Calculated properties

formula & space group & case & functional & remark & result & observed \\
\hline
GeZrO4 & P-4m2 & - & optB86b-vdW & doubtful & directional harmonic mean hole mass ⟨1/m$_{h}$*⟩⁻¹ 1.570 m₀ & - \\
monoclinic ordered Si$_{0.5}$Ge$_{2.5}$N$_{4}$ & Pm, No. 6 & (001) biaxial strain, ε = +3% & LAK & - & average electron effective mass 0.28 m₀ & - \\
K2SrNiN6O12 & Fm-3 & at 1.5 GPa & r2SCAN meta-GGA & - & computed bandgap energy 1.75 eV & - \\
trigonal Cd$_{3}$S$_{2}$Se & P3m1, No. 156 & (0001) biaxial strain, ε = +1.5% & PBE0@PBE & - & computed bandgap energy 2.21 eV & - \\
MgCdGa4O8 & F-43m & - & SevenNet-0+D3(BJ) (machine-learned potential) & - & lowest optical-branch frequency at the BZ center (negative for an imaginary mode) 119.2 1/cm & - \\
monoclinic ordered WS$_{1.75}$Se$_{0.25}$ & Pm, No. 6 & (001)-plane biaxial strain: -2.4%, cell clamped out of plane & PBE+D3(BJ) & - & nearest-neighbor distance averaged over all atoms 2.402 Å; minimum first-shell distance around W 2.388 Å; largest W–ligand distance in the first coordination shell 2.518 Å & - \\
orthorhombic Hf$_{2}$O$_{16}$Si$_{4}$SnZr & Immm, No. 71 & (001)-plane biaxial strain: -3.6%, cell clamped out of plane & r2SCAN+D3(BJ)-ATM & - & directional harmonic mean hole mass ⟨1/m$_{h}$*⟩⁻¹ 1.524 m₀; E$_{strain}$ 54.36 meV atom⁻¹; average in-plane normal stress (+ tensile, − compressive) -26.20 GPa & - \\
pyrite-type AlHO$_{2}$ & - & - & SCAN & - & volume 6.7 Å^3/atom & AlHO2 (Pnma): volume = 7.38 Å³/atom (diffraction) \\
tetragonal Cd$_{4}$O$_{4}$PY & P4/mmm, No. 123 & - & WC & - & computed bandgap energy 0.00 eV & - \\
orthorhombic O$_{2}$Sn & C222$_{1}$, No. 20 & - & DFT (PBE) & - & computed bandgap energy 2.04 eV & O2Sn (rutile, P42/mnm): band gap = 3.8 eV (powder, UV-vis-NIR diffuse reflectance) \\
tetragonal BGaSb$_{2}$ & P$\bar{4}$m2, No. 115 & under 4 GPa pressure & PBE0 & doubtful: the step to a band edge, which was taken from another method's bands, may not hold here & computed smallest direct gap 1.221 eV & - \\
orthorhombic ordered Hf$_{0.5}$Zr$_{0.5}$O$_{2}$ & Pmmn, No. 59 & (001) biaxial strain, ε = -1% & PET-OMAD-S+D3(BJ) (machine-learned potential) & - & volume 10.6 Å^3/atom & - \\
trigonal As$_{2}$Ga$_{2}$InP & P3m1, No. 156 & under uniaxial strain of -1.2% in the [1$\bar{1}$00] direction & DFT (PBE) & - & volume 24.5 Å^3/atom & - \\
HfNbO4 & P-4m2 & - & rev-vdW-DF2 & doubtful: the average over energy may be far from the value at the Fermi level itself, and can even change the other way & D(E) averaged from about 0.2 eV below to about 0.2 eV above E$_{F}$ 0.653 states/eV per atom & - \\
hexagonal close-packed Al & - & under 4.5 GPa pressure & SevenNet-l3i5 (machine-learned potential) & - & volume 15.6 Å^3/atom & Al (Fm-3m) at ambient pressure: volume = 16.60 Å³/atom (diffraction) \\
rhombohedral CdPbTe$_{4}$Zr & R3m, No. 160 & - & LAK & - & D(E) averaged from about 0.2 eV below to about 0.2 eV above E$_{F}$ 0.319 states/eV per atom & - \\
cubic ordered PbTe$_{0.75}$Se$_{0.25}$ & Pm$\bar{3}$m, No. 221 & under uniaxial strain of -2% in the [110] direction & DFT (PBEsol) & - & volume 31.8 Å^3/atom & - \\
Ni2CuSn & F-43m & at 6 GPa & r2SCAN meta-GGA & - & D(E) averaged from about 0.2 eV below to about 0.2 eV above E$_{F}$ 0.508 states/eV per atom; average Fermi velocity 6.681 10⁵ m/s & - \\
cubic CMg$_{3}$Te & Pm$\bar{3}$m, No. 221 & (001) biaxial strain, ε = -1.6% & DFT (PBE) & - & volume 17.8 Å^3/atom & - \\
rhombohedral AlRh & R$\bar{3}$m, No. 166 & at the lattice parameters of CoAl & DFT (PBEsol) & - & nearest-neighbor distance averaged over all atoms 2.465 Å; mean distance d$_{avg}$ of the 12 nearest atoms from the Rh site 2.573 Å & - \\
hexagonal MoS$_{4}$Ta & P$\bar{6}$m2, No. 187 & under 3 GPa pressure & DFT-LDA & - & D(E) averaged from about 0.2 eV below to about 0.2 eV above E$_{F}$ 0.398 states/eV per atom & - \\
tetragonal GeLi$_{6}$S$_{8}$W & P$\bar{4}$2m, No. 111 & - & DFT (PBE) & - & cell length a 6.073 Å; c-axis length 11.95 Å; density 2.090 g/cm^3; nearest-neighbor distance averaged over all atoms 2.314 Å & - \\
trigonal MgO$_{3}$Zn$_{2}$ & P3m1, No. 156 & under uniaxial strain of -3% in the [1$\bar{1}$00] direction & DFT (PBEsol) & - & average electron effective mass 0.22 m₀ & - \\
hexagonal Cd$_{3}$Si$_{2}$Y & P6/mmm, No. 191 & - & DFT (PBEsol) & - & density 6.397 g/cm^3; nearest-neighbor distance averaged over all atoms 2.878 Å; cell length a 5.606 Å; c-axis length 4.599 Å; mean distance d$_{avg}$ of the 8 nearest atoms from the Cd site 2.808 Å & - \\